Simulation summary

- In8Tc(PF6)7F6 [P1]: DFT-r2SCAN (remark: the magnetic order is undecided) site magnetic moment (max.) 1.66 μ_B, volume magnetization μ_0M 0.02 T, E(lowest non-FM order) − E(FM) 0.0 meV per magnetic atom
- Gd2US5 [Pnma]: DFT-r2SCAN (remark: the magnetic order is undecided) site magnetic moment (max.) 6.99 μ_B, volume magnetization μ_0M 0.13 T, E(lowest non-FM order) − E(FM) -1 meV per magnetic atom
- spinel CoCr2O4: r2SCAN+rVV10 site magnetic moment (max.) 2.41 μ_B, volume magnetization μ_0M 0.49 T, E(lowest non-FM order) − E(FM) -86 meV per magnetic atom [experiment: saturation moment per atom = 0.01143 μB (normal cubic spinel, single crystal, magnetometry)]
- Mn5V4O12 [C2/c]: r2SCAN+U (remark: the magnetic order is undecided) site magnetic moment (max.) 4.10 μ_B, volume magnetization μ_0M 0.15 T, E(lowest non-FM order) − E(FM) -15 meV per magnetic atom
- Li8Fe4O11 [P1]: DFT-r2SCAN site magnetic moment (max.) 3.81 μ_B, volume magnetization μ_0M 0.00 T, E(lowest non-FM order) − E(FM) -47 meV per magnetic atom
- Sc10As3Se3 [P-62m]: DFT-r2SCAN site magnetic moment (max.) 0.27 μ_B, volume magnetization μ_0M 0.00 T, Fermi-level spin polarization magnitude 0.00 %, E(lowest non-FM order) − E(FM) -16 meV per magnetic atom
- Y6BiO12 [R-3]: DFT-r2SCAN site magnetic moment (max.) 0.16 μ_B, volume magnetization μ_0M 0.04 T, Fermi-level spin polarization magnitude 100 %, E(lowest non-FM order) − E(FM) 14 meV per magnetic atom
- CdInCrS4 [Imma]: DFT-r2SCAN site magnetic moment (max.) 2.79 μ_B, volume magnetization μ_0M 0.00 T, E(lowest non-FM order) − E(FM) -9 meV per magnetic atom
- Ba8NiNb7O28 [Cm]: DFT-r2SCAN (remark: the magnetic order is undecided) site magnetic moment (max.) 2.09 μ_B, volume magnetization μ_0M 0.07 T, E(lowest non-FM order) − E(FM) 0.0 meV per magnetic atom
- Ta4FeSi [P4/mcc]: DFT-r2SCAN site magnetic moment (max.) 1.58 μ_B, volume magnetization μ_0M 0.00 T, Fermi-level spin polarization magnitude 0.00 %, E(lowest non-FM order) − E(FM) -18 meV per magnetic atom
- Fe3Ni4Ga [P4/mmm]: DFT-r2SCAN site magnetic moment (max.) 3.06 μ_B, volume magnetization μ_0M 1.43 T, Fermi-level spin polarization magnitude 50 %, E(lowest non-FM order) − E(FM) 38 meV per magnetic atom
- Y2CoIn6 [Cmmm]: DFT-r2SCAN site magnetic moment (max.) 1.80 μ_B, volume magnetization μ_0M 0.00 T, Fermi-level spin polarization magnitude 0.00 %, E(lowest non-FM order) − E(FM) -32 meV per magnetic atom
- Li4Co3Ti3Nb2O16 [Cm]: DFT-r2SCAN site magnetic moment (max.) 2.53 μ_B, volume magnetization μ_0M 0.00 T, E(lowest non-FM order) − E(FM) -14 meV per magnetic atom
- CaMn4O8 [P-1]: DFT-r2SCAN site magnetic moment (max.) 3.18 μ_B, volume magnetization μ_0M 0.00 T, E(lowest non-FM order) − E(FM) -57 meV per magnetic atom
- Ni3Se8 [R-3]: OFR2 site magnetic moment (max.) 0.57 μ_B, volume magnetization μ_0M 0.04 T, Fermi-level spin polarization magnitude 28 %, E(lowest non-FM order) − E(FM) -13 meV per magnetic atom
- Ag8Hg3Ge4RuTe8S8 [C2]: r2SCAN+rVV10 site magnetic moment (max.) 0.70 μ_B, volume magnetization μ_0M 0.00 T, E(lowest non-FM order) − E(FM) -34 meV per magnetic atom
- TiTaSb [I4/mmm]: DFT-r2SCAN (remark: the magnetic order is undecided) site magnetic moment (max.) 0.12 μ_B, volume magnetization μ_0M 0.02 T, Fermi-level spin polarization magnitude 3 %, E(lowest non-FM order) − E(FM) 0.9 meV per magnetic atom
- MnFe4Ge [Cmmm]: DFT-r2SCAN (remark: the magnetic order is undecided) site magnetic moment (max.) 3.22 μ_B, volume magnetization μ_0M 0.00 T, Fermi-level spin polarization magnitude 0.00 %, E(lowest non-FM order) − E(FM) -2 meV per magnetic atom
- BaMn2As2 [I4/mmm]: DFT-r2SCAN site magnetic moment (max.) 3.94 μ_B, volume magnetization μ_0M 0.00 T, E(lowest non-FM order) − E(FM) -441 meV per magnetic atom [experiment: ordered moment = 3.9 μB (ThCr2Si2 type, for Mn)]
- Ac5Pd2O12 [C2/m]: DFT-r2SCAN site magnetic moment (max.) 0.13 μ_B, volume magnetization μ_0M 0.04 T, Fermi-level spin polarization magnitude 82 %, E(lowest non-FM order) − E(FM) 12 meV per magnetic atom
- CoNi2 [Immm]: DFT-r2SCAN site magnetic moment (max.) 2.03 μ_B, volume magnetization μ_0M 1.21 T, Fermi-level spin polarization magnitude 64 %, E(lowest non-FM order) − E(FM) 91 meV per magnetic atom
- MnZr3Se8 [R-3m]: r2SCAN+rVV10 site magnetic moment (max.) 3.40 μ_B, volume magnetization μ_0M 0.12 T, Fermi-level spin polarization magnitude 51 %, E(lowest non-FM order) − E(FM) 6 meV per magnetic atom
- UIrAl [P-62m]: DFT-r2SCAN site magnetic moment (max.) 1.98 μ_B, volume magnetization μ_0M 0.00 T, Fermi-level spin polarization magnitude 0.00 %, E(lowest non-FM order) − E(FM) -6 meV per magnetic atom [experiment: ordered moment = 0.93 μB (for U, give or take 0.1, at a low temperature, by neutron diffraction, on a single crystal), saturation moment per atom = 0.32 μB (magnetization)]
- CoNi3Ge4 [Pm]: DFT-r2SCAN (remark: the magnetic order is undecided) site magnetic moment (max.) 0.34 μ_B, volume magnetization μ_0M 0.00 T, Fermi-level spin polarization magnitude 0.00 %, E(lowest non-FM order) − E(FM) -1 meV per magnetic atom
- spinel MnCr2O4: DFT-HSE06 site magnetic moment (max.) 4.04 μ_B, volume magnetization μ_0M 0.31 T, E(lowest non-FM order) − E(FM) -36 meV per magnetic atom [experiment: saturation moment per atom = 0.1714 μB (net low-temperature moment based on neutron diffraction)]
- V4Si4O13 [P-1]: r2SCAN+U site magnetic moment (max.) 2.21 μ_B, volume magnetization μ_0M 0.00 T, E(lowest non-FM order) − E(FM) -10 meV per magnetic atom
- Hf2ZrFe9 [R-3m]: DFT-r2SCAN site magnetic moment (max.) 2.62 μ_B, volume magnetization μ_0M 1.25 T, Fermi-level spin polarization magnitude 13 %, E(lowest non-FM order) − E(FM) 123 meV per magnetic atom
- LaCo4B [P6/mmm]: DFT-r2SCAN site magnetic moment (max.) 1.93 μ_B, volume magnetization μ_0M 0.64 T, Fermi-level spin polarization magnitude 42 % [experiment: saturation moment per atom = 0.533 μB (CeCo4B type)]
- In2Cr3O8 [C2/m]: r2SCAN+rVV10 (remark: the magnetic order is undecided) site magnetic moment (max.) 2.33 μ_B, volume magnetization μ_0M 0.00 T, E(lowest non-FM order) − E(FM) -12 meV per magnetic atom
- VCr2C2 [Cmcm]: DFT-r2SCAN site magnetic moment (max.) 1.84 μ_B, volume magnetization μ_0M 0.00 T, Fermi-level spin polarization magnitude 0.00 %, E(lowest non-FM order) − E(FM) -121 meV per magnetic atom
- MnPt2Se6 [P-31m]: r2SCAN+rVV10 (remark: the magnetic order is undecided) site magnetic moment (max.) 3.35 μ_B, volume magnetization μ_0M 0.19 T, Fermi-level spin polarization magnitude 69 %, E(lowest non-FM order) − E(FM) 2 meV per magnetic atom
- Tc2Co3Al [Cmmm]: DFT-r2SCAN site magnetic moment (max.) 1.81 μ_B, volume magnetization μ_0M 1.13 T, Fermi-level spin polarization magnitude 19 %, E(lowest non-FM order) − E(FM) 31 meV per magnetic atom